orthorhombic Ba3O14 [Amm2] was studied in r2SCAN+rVV10, where its bulk modulus equals 41 GPa.

Sc2Zr7O2N8 [R-3m] was studied in r2SCAN meta-GGA, where its bulk modulus equals 214 GPa.

Within r2SCAN meta-GGA, monoclinic Ti2YCeLa2O10 [Pm] is found to have a bulk modulus of 121 GPa.

Within r2SCAN meta-GGA, cubic Y8ON7 [Fm-3m] is found to have a bulk modulus of 170 GPa.

Within DFT (PBEsol), ZrSiTe [P4/nmm] is found to have a bulk modulus of 72 GPa. Measurements on ZrSiTe (P4/nmm) find a bulk modulus of 40.9 GPa (single crystal, high-pressure single-crystal X-ray diffraction).

Mo3Ni20B6 [Fm-3m] was studied in r2SCAN meta-GGA, where its bulk modulus equals 267 GPa.

Within r2SCAN meta-GGA, rhombohedral Al4Hf2C5 [R-3m] is found to have a bulk modulus of 198 GPa.

Within r2SCAN meta-GGA, tetragonal Ga3Zr [I4/mmm] is found to have a bulk modulus of 105 GPa.

La3BeAlO7 [P63] was studied in r2SCAN meta-GGA, where its bulk modulus equals 109 GPa.

Within r2SCAN meta-GGA, Nb3O4N2 [P42/n] is found to have a bulk modulus of 201 GPa.

Sr3Ca9N8 [R-3] was studied in r2SCAN+U, where its bulk modulus equals 66 GPa.

orthorhombic Ba2RbAsO [Pnma] was studied in r2SCAN+rVV10, where its bulk modulus equals 37 GPa.